First-principles data

crystal; space group; case; method; remark; volume per atom [Å3/atom]; experiment
Ta4Mo3; I4/mmm, No. 139; -; PET-MAD-S 1.6 (machine-learned potential); -; 17.0; -
FeTa2O6; P42/mnm; -; MACE-MPA-0 (machine-learned potential); -; 12.1; volume 11.52 Å³/atom (diffraction)
CdAuGa; Pnma, No. 62; -; SevenNet-l3i5 (machine-learned potential); -; 20.0; -
C10H2F4O2S; P-1, No. 2; -; PBEsol+D3(BJ); -; 11.2; volume 11.88 Å³/atom (120 K, diffraction)
Yb4P2O; I4/mmm, No. 139; -; DFT (r2SCAN); -; 20.4; -
AgZn2InSe4; Pm, No. 6; -; PET-OMat-S (machine-learned potential); -; 26.3; -
NaAlSe2; I-42d, No. 122; -; PET-MAD-S 1.6 (machine-learned potential); -; 26.2; NaAlSe2 (C2/c): volume 24.88 Å³/atom (diffraction)
Li4NCl; R-3m, No. 166; -; optB88-vdW; -; 12.5; -
HfZr3Se12; Cm, No. 8; uniaxially strained by -3% along [010]; r2SCAN+D3(BJ); -; 23.5; -
Pd2CuAl4; R-3m, No. 166; -; SevenNet-0 (machine-learned potential); -; 15.4; -
VTa8; I4/mmm, No. 139; -; r2SCAN+SOC; -; 17.6; -
Li2CdGeS4; I-42m, No. 121; -; PET-MAD-S 1.6 (machine-learned potential); -; 21.1; Li2CdGeS4 (Pmn21): volume 21.10 Å³/atom (296 K, diffraction)
LaLuRu2O6; R3, No. 146; -; DFT-PBEsol; -; 12.6; -
Ag; Fm-3m; -0.75% biaxial strain in the (111) plane; DFT (r2SCAN); doubtful: the k-mesh, or the interpolation on it, may be too coarse; 17.1; unstrained Ag (Fm-3m): volume 17.05 Å³/atom (293 K, diffraction)
C8H26Al2N4; P-1, No. 2; under an applied pressure of 4.5 GPa; rVV10; -; 6.8; -
TiPtS2Te2; P2/m, No. 10; -; rev-vdW-DF2; -; 22.9; -
Ru2RhNi2Ga5; R-3m, No. 166; uniaxially strained by -1% along [0001]; DFT (r2SCAN); -; 12.9; -
Ag2AlGaO4; C2/m, No. 12; -; MACE-MPA-0 (machine-learned potential); -; 12.0; -
LaSi3; Pm-3m, No. 221; -; MACE-MPA-0 (machine-learned potential); -; 20.0; -
BaAgZn2; R-3m, No. 166; -; vdW-DF-C09; -; 24.3; -
Au2AlGaO4; R-3m, No. 166; -; HSE12s; -; 11.4; -
C6H22Br4N2Sn; P-1, No. 2; -; rVV10; -; 11.5; -
Zn7S5SeTe; R3m, No. 160; uniaxially strained by +0.5% along [0001]; DFT-PBEsol; -; 20.9; -
Ti2Mo2C3N; R-3m; -; vdW-DF2; -; 10.7; -
Fe2Rh5Si; Pbam, No. 55; -; MACE-MPA-0 (machine-learned potential); -; 13.6; -
CrIr3Ru2; Amm2, No. 38; -; MACE-MPA-0 (machine-learned potential); -; 13.9; -
VNi5; C2/m, No. 12; -; GAM; -; 11.1; -
Ge3Si2C; P3m1, No. 156; -; DFT-PBEsol; -; 18.2; -
Li3AcBi2; P-3m1, No. 164; -; DFT-PBEsol; -; 25.0; -
BaZnCdGa2; Imm2, No. 44; -; DFT-PBEsol; -; 22.7; -
PtNi; P2_13, No. 198; -; r2SCAN+rVV10; -; 13.4; -
CuAlSe2; P42/m; -; DFT (r2SCAN); -; 26.3; CuAlSe2 (I-42d): volume 21.54 Å³/atom (diffraction)